Computed values

Task: estimate the r2SCAN result for rutile-type RuO2.
Answer: V/N 10 Å3/atom
When it is measured, the volume is 10.45 Å³/atom (diffraction).

Q: What does PBEsol give for beta′-ZnCu?
A: The V/N is 12 Å3/atom.
Experimentally, it has a volume of 12.77 Å³/atom (diffraction).

Task: estimate the PBE result for RhLaSi3 (I4mm).
Answer: V/N 18 Å3/atom

Task: estimate the r2SCAN+D3(BJ) result for B2SbAs (P-4m2).
Answer: V/N 16 Å3/atom

Task: estimate the PBEsol result for InPd2Sb (Pmn2_1).
Answer: V/N 19 Å3/atom

Task: estimate the PET-MAD-S 1.6 (machine-learned potential) result for SnSiO4 (I4_1/amd).
Answer: V/N 11 Å3/atom

Task: estimate the MACE-MPA-0 (machine-learned potential) result for In4K (I4/mmm).
Answer: V/N 32 Å3/atom

Q: What does PBEsol give for TiZrO4 (Pmmm)?
A: The V/N is 12 Å3/atom.

Task: estimate the PBEsol result for SiGeC2 (P31m).
Answer: V/N 12 Å3/atom

Q: What does MACE-MPA-0 (machine-learned potential) give for SnTiSr2O6 (P4/mmm)?
A: The V/N is 13 Å3/atom.

Q: What does PET-OMat-S (machine-learned potential) give for CuZrSi2 (P4/nmm)?
A: The V/N is 16 Å3/atom.

Task: estimate the PBEsol result for zinc-blende InP (F-43m).
Answer: V/N 25 Å3/atom
Experimentally, it has a volume of 25.41 Å³/atom (diffraction).